DFT (LDA) gives As4 Ga5 In2 P3 (R3m) a formation energy of -0.30 eV/atom.
DFT-r2SCAN gives Cu3 Mg1 Pd2 (P4/mmm) a formation energy of -0.15 eV/atom.
vdW-DF gives Au1 In2 Pt1 Ti2 (P-6m2) a formation energy of -0.32 eV/atom.
LAK gives Ge2 Pb3 Si2 Sn1 (C2) (remark: doubtful: it includes the strain energy of another functional's geometry) a formation energy of 0.26 eV/atom.
DFT-HSE06 predicts that Al5 Cu1 Mo2 (P4/mmm) (remark: doubtful: it includes the strain energy of another functional's geometry) has a formation energy of -0.33 eV/atom.
DFT-PBEsol predicts that Ag1 Ni3 (Pm-3m) has a formation energy of 0.22 eV/atom.
DFT (LDA) gives Al3 Ga2 O8 (C2/m) (remark: doubtful: it includes the strain energy of another functional's geometry) a formation energy of -2.80 eV/atom.
MS2 predicts that rocksalt HfC has a formation energy of -0.98 eV/atom. Measurements on it find a formation enthalpy of -208 kJ/mol (298 K).
DFT-PBEsol gives La1 Pd1 Sb1 (F-43m) a formation energy of -1.12 eV/atom.
WC predicts that Ca5Se4Te (I4/m) has a formation energy of -1.96 eV/atom.
r2SCAN+D3(BJ) predicts that Nb1 S2 Se6 W3 (P3m1) has a formation energy of -0.78 eV/atom.
DFT-r2SCAN gives Al2 B1 La1 Os2 (P4/mmm) a formation energy of -0.61 eV/atom.
DFT-r2SCAN gives Al2PSb (Pmc21) a formation energy of -0.45 eV/atom.
PET-OMAD-S (machine-learned potential) gives N3 Nb1 Ta1 V1 (Amm2) a formation energy of -1.33 eV/atom.
r2SCAN+rVV10 gives Ca2 Hf1 N4 Nb1 (P2/m) a formation energy of -1.67 eV/atom.
DFT (LDA) gives Ga2 N3 Sc1 (Imm2) (remark: doubtful: it includes the strain energy of another functional's geometry) a formation energy of -1.05 eV/atom.
optB86b-vdW gives Zr2Pt2Se7Te (P3m1) (remark: doubtful: it includes the strain energy of another functional's geometry) a formation energy of -0.85 eV/atom.
SevenNet-0 (machine-learned potential) gives Cu2 Mg1 Se1 Sn1 Te3 (Cm) a formation energy of -0.38 eV/atom.
r2SCAN+SOC gives C1 Ge1 Nb1 Zr1 (P-6m2) a formation energy of -0.77 eV/atom.
DFT (LDA) predicts that NiRu3Cu8 (P-3m1) (remark: doubtful: it includes the strain energy of another functional's geometry) has a formation energy of 0.16 eV/atom.
DFT-PBEsol gives BaSn2S3 (I4/mmm) a formation energy of -0.98 eV/atom.
DFT-PBEsol gives As2 Ba1 Ca8 P4 (P1) a formation energy of -1.13 eV/atom.
optB88-vdW predicts that Hf1 S3 Se2 Te1 Ti2 (Cm) (remark: doubtful: it includes the strain energy of another functional's geometry) has a formation energy of -1.35 eV/atom.
DFT-PBEsol gives Ge1 Nb2 Sc2 Sn1 (Imma) a formation energy of -0.56 eV/atom.
PET-OMat-S (machine-learned potential) predicts that Fe1 V4 W1 (Cmmm) has a formation energy of -0.09 eV/atom.
WC predicts that AlAu2Cu9 (P-3m1) has a formation energy of -0.06 eV/atom.
DFT-PBEsol predicts that Cd1 Mg2 O1 Te2 (C222) has a formation energy of -0.89 eV/atom.
SevenNet-0 (machine-learned potential) predicts that Ag2 Li1 Pd3 Sc6 (Immm) has a formation energy of -0.58 eV/atom.
DFT-r2SCAN gives In1 O6 Sc3 (P-3m1) a formation energy of -3.26 eV/atom.
DFT (LDA) gives Al1 La1 Pd2 (R-3m) a formation energy of -0.86 eV/atom.
SCAN+rVV10 predicts that Cu1 In1 Y1 (P63/mmc) has a formation energy of -0.53 eV/atom.
DFT (LDA) predicts that Ag1 Cu1 (I41/amd) (remark: doubtful: it includes the strain energy of another functional's geometry) has a formation energy of 0.12 eV/atom.